Computed values

Crystal	Symmetry	Case	expt.	Method	Remark	Result
cubic perovskite lead metastannate	-	-	-	DFT-r2SCAN	-	formation energy per atom -1.55 eV/atom
fcc aluminum	-	-	volume 16.60 Å³/atom (diffraction)	vdW-DF-C09	-	mean atomic volume 16.4 Å³ per atom
Co	Fm-3m	-	Co (cubic close-packed (fcc), nanocrystalline, Fm-3m): ordered moment 1.8 μB (film, 21.6 nm, for Co, 300 K, SQUID magnetometry)	SCAN	-	density of states within about 0.2 eV of the Fermi energy 0.594 states/eV per atom; mean magnitude of the group velocity on the Fermi surface 5.462 10⁵ m/s; spin polarization near the Fermi level -56.87 %; maximum local spin moment 1.856 μB
Li4NaF5	I4/mmm	+2.25% shear strain between [001] and [100]	-	PBE+D4	-	average electron effective mass 0.84 m_0
L12 MnNi₃	-	-	-	MEAM (force field)	-	GH 71.22 GPa; isotropic Young's modulus in the Voigt–Reuss–Hill (VRH) scheme 188.2 GPa; single-crystal elastic constant C11 238.4 GPa; single-crystal elastic constant C12 143.4 GPa; single-crystal elastic constant C44 93.45 GPa; polycrystalline Poisson's ratio ν (Hill average) 0.321
bismuth-IV	-	(100)-plane biaxial strain: +0.75%	unstrained Bi (R-3m): volume 35.38 Å³/atom (diffraction)	PET-OMat-S (machine-learned potential)	-	mean atomic volume 32.5 Å³ per atom
Sn₃STe₂	P3̄m1, trigonal	uniaxial [0001] strain of +1%	-	mBJ	-	theoretical electronic band gap 0.00 eV
CdZnSSe	Pmm2	-1% biaxial strain in the (010) plane	-	DFT-PBE	doubtful	εs 10.6
zinc indate (ZnIn₂O₄)	Pnma, orthorhombic	under 1.5 GPa pressure	-	DFT-PBEsol	-	unit-cell parameter a 10.41 Å; b-axis length 3.276 Å; c-axis lattice parameter 10.43 Å; mass density 6.704 g/cm3; nearest-neighbor distance averaged over all atoms 1.997 Å; minimum first-shell coordination distance d_min of O 1.849 Å
AgO4I	I-42m	-1% biaxial strain in the (001) plane	-	vdW-DF	without LO-TO splitting	highest-frequency Γ mode without LO–TO splitting 649 cm-1
ordered W₀.₇₅Mo₀.₂₅S₀.₂₅Se₁.₇₅	P3m1, trigonal	(0001)-plane biaxial strain: -1%	-	GFN1-xTB (tight binding)	doubtful: it relaxed to a cell whose proportions differ from the given one's by over 8%	average electron effective mass 0.62 m_0
Hf₃VAlSi₃	Pm, monoclinic	uniaxial [010] strain of +2.4%	-	DFT-PBEsol	-	d_max from V to its first coordination shell 2.768 Å; ⟨ε⊥⟩ -0.752 %
HfSiO4	F-43m	-	HfSiO4 (amorphous): static permittivity 11	DFT-PBEsol	-	εs 3.8
ordered Sn₀.₁Si₀.₄Ge₀.₅	I4̄, tetragonal	uniaxial [001] strain of +1.6%	-	PET-OMat-S (machine-learned potential)	-	E_strained − E_unstrained 1.591 meV/atom; axial stress under uniaxial loading (tensile positive) 1.402 GPa
nickel disilicide (NiSi₂)	Fm3̄m, cubic	sheared by +5.4% between the [001] and [110] axes	-	PET-OMat-S (machine-learned potential)	-	minimum optical phonon frequency ω_min at the Γ point (imaginary modes negative) 273.9 cm-1
PbSnTe₂	R3̄m, rhombohedral	-	-	DFT-PBE	-	GH 25.92 GPa; isotropic Young's modulus in the Voigt–Reuss–Hill (VRH) scheme 63.81 GPa; single-crystal elastic constant C11 72.54 GPa; single-crystal elastic constant C12 16.64 GPa; single-crystal elastic constant C13 29.26 GPa
LaZrNO₂	Pmma, orthorhombic	-	-	DFT-PBEsol	without LO-TO splitting	highest-frequency Γ mode without LO–TO splitting 883 cm-1
Mn₃HgS₃Se	Pm, monoclinic	-	-	DFT-PBEsol	-	mean atomic volume 23.0 Å³ per atom
CsTlAs₂F₁₂	P1̄, triclinic	(001)-plane biaxial strain: -3.6%	-	DFT-PBE	doubtful	hole effective mass (harmonic mean over directions) 5.601 m_0
Bi2FeAlO6	R-3	+2% biaxial strain in the (0001) plane	-	DFT-PBEsol	-	maximum local spin moment 3.938 μB
IrCo₃GeSi₃	R3, rhombohedral	uniaxial [112̄0] strain of +1%	-	DFT-PBEsol	-	c-axis lattice parameter 7.894 Å; mass density 9.358 g/cm3; nearest-neighbor distance averaged over all atoms 2.342 Å; minimum first-shell coordination distance d_min of Co 2.327 Å; d_max from Co to its first coordination shell 2.834 Å; ⟨ε⊥⟩ -0.305 %
LiRh₃Fe₂O₈	R3m, rhombohedral	-	-	PBE+U	-	maximum local spin moment 4.230 μB
cubic lithium bismuthide	Fm3̄m, cubic	-	band gap 0.7 eV (thermal gap)	DFT-HSE06	-	theoretical electronic band gap 0.82 eV
InGa2N2Sb	Imm2	-1% biaxial strain in the (001) plane	-	DFT-PBEsol	-	density of states within about 0.2 eV of the Fermi energy 0.175 states/eV per atom; average of the two in-plane principal stresses (tension taken as positive) -1.549 GPa